Computed values

At the LAK level, PrH3O3 in P63/m shows a magnetization M of 0.29 μB per atom.
According to r2SCAN meta-GGA, Mn3PtO in P-4m2 (+1.6% axial strain in the [110] direction) has a magnetization M of 0.00 μB per atom.
According to SCAN, Bi2FeAlO6 in R3 (+4.5% shear, axes [1-100] and [0001]) has a magnetization M of 0.50 μB per atom.
At the DFT (PBE) level, FeSi in P63/mmc (started as wurtzite) shows a magnetization M of 0.00 μB per atom. As measured, FeSi (phase not stated) has a saturation moment per atom of 0.1 μB (5 K, disordered alloy, per Fe atom, magnetisation measurements).
At the PBE+U level, V4Fe2O9F3 in P1 shows a magnetization M of 0.39 μB per atom.
According to r2SCAN meta-GGA, Cu2CoF5 in C2/c has a magnetization M of 0.50 μB per atom.
According to RPBE, LiMnAu2 in Fm-3m (at 2 gigapascals) has a magnetization M of 1.05 μB per atom.
At the DFT (PBEsol) level, Fe2CoNiB4 in Pm (+5.4% shear, axes [001] and [010]) shows a magnetization M of 0.14 μB per atom.
According to DFT-LDA, CdMnSeTe in R3m (-1% axial strain in the [0001] direction) (remark: not the ground state) has a magnetization M of 1.25 μB per atom.
At the PBE+U level, Ba4Fe2O7 in P21/c shows a magnetization M of 0.00 μB per atom.
According to DFT (PBE), NbMnSi in P-62m has a magnetization M of 0.21 μB per atom.
At the DFT (PBE) level, PdNi3 in P4/mmm (-3.6% strain along [110], no Poisson relaxation) shows a magnetization M of 0.56 μB per atom. Experimentally, unstrained Ni0.75Pd0.25 (alloy, Fm-3m) has a saturation moment per atom of 0.59 μB.